compound  symmetry  system  functional  computed min. direct gap [eV]  experiment
HfPtS2Se2  Pm  2D form, 1 layer  PBE0@PBE  2.381  -
3C-SiC(110) surface  -  6.2 Å film, hydrogen-capped  PBE0@PBE  4.082  bulk SiC (3C, F-43m): smallest direct gap = 6.0 eV (298 K)
Li2O  Fm-3m  (311) surface, 12.6 Å film  HSE06@PBE  4.274  -
anticotunnite Cs2Se  -  -  HSE06@PBE  2.760  -
ordered Hf0.5Zr0.5O2(110) surface  I41/a  3.6 Å film  HSE06@PBE  5.640  -
SnPtS2Se2  C2/m  -  HSE06@PBE  1.521  -
ordered Ga0.5Al0.5N(010) surface  Cm  7.9 Å film  DFT-PBEsol  2.215  -
CuNbO3(11-20) surface  R-3c  10.3 Å film  DFT-PBEsol  0.909  bulk CuNbO3 (C2/m): smallest direct gap = 2.09 eV (powder, diffuse reflectance)
In2GaAlN4  P3m1  (11-20) surface, 6.7 Å film  HSE06@PBE  1.891  -
TaVO5  P21/m  -  DFT-HSE06  3.257  -
ordered In0.5Ga0.5Se  P3m1  -  PBE+D3(BJ)  0.324  -
In5GaSe5S  Cm  2D form, 1 layer  PBE+D3(BJ)  1.793  -
theta-Al2O3(100) surface  -  17.4 Å film  DFT-HSE06  6.152  bulk Al2O3 (hR10, R-3c): band gap = 8.7 eV (ceramic, >99% purity)
Ga2AlNAs2(100) surface  I-4m2  3.8 Å film  PBEsol+D3(BJ)  0.383  -
Li4CdP2(11-20) surface  R-3m  8.7 Å film  HSE06@PBE  1.635  -
NaLiAl2O4(010) surface  C2/m  5.7 Å film  HSE06@PBE  5.208  -
Li3LaCSe(11-20) surface  P3m1  10.1 Å film  HSE06@PBE  1.817  -
alpha-MoO3  -  2D form, 1 layer  DFT (LDA)  2.605  MoO3 (orthorhombic alpha-MoO3, Pnma): smallest direct gap = 3.2 eV (nanostructure, diffuse reflectance spectroscopy)
Ga3NAs2(100) surface  Imm2  5.6 Å film  PW91  0.921  -
K2AgTaS4(010) surface  Fddd  13.5 Å film  LAK  2.326  -
ordered W0.25Mo0.75O3  Amm2  2D form, 2 layers  DFT-HSE06  1.591  -
Au2WS4  P-42m  -  PBE+D3(BJ)  0.944  -
Ga2Al3P3As2(100) surface  Imm2  5.9 Å film  PBE0@PBE  1.927  -
ZrO2  P42/nmc  (100) surface, 7.2 Å film  HSE06@PBE  5.465  ZrO2 (tetragonal, P42/nmc): smallest direct gap = 5.87 eV (film, nanostructure, 5 nm layers in Al2O3 nanolaminate, Al2O3 absorption subtracted, optical transmission and reflection)
SnPtSe4  C2/m  2D form, 1 layer  vdW-DF  1.174  -
ordered InSe0.5S0.5  Pmn21  -  HSE06@PBE  2.161  -
BiSbSTe2  Cm  -  HSE06@PBE  0.455  -
PbSnSSe(11-20) surface  R3m  12.8 Å film  HSE06@PBE  1.344  -
GaSb(110) surface  -  17.1 Å film  GLLB-SC  1.103  bulk GaSb (ZnS type, F-43m): band gap = 0.7 eV (298 K)
α-GeSe  Pnma  2D form, 4 layers  HSE06@PBE  1.386  GeSe (Pnma): smallest direct gap = 1.52 eV (nanostructure, 4 layers, diffuse reflectance)
Hg2Zn3S4Se(11-20) surface  R3m  7.9 Å film  DFT-PBEsol  1.566  -
BaSb2O6(11-20) surface  P-31m  10.8 Å film  DFT-PBEsol  2.119  -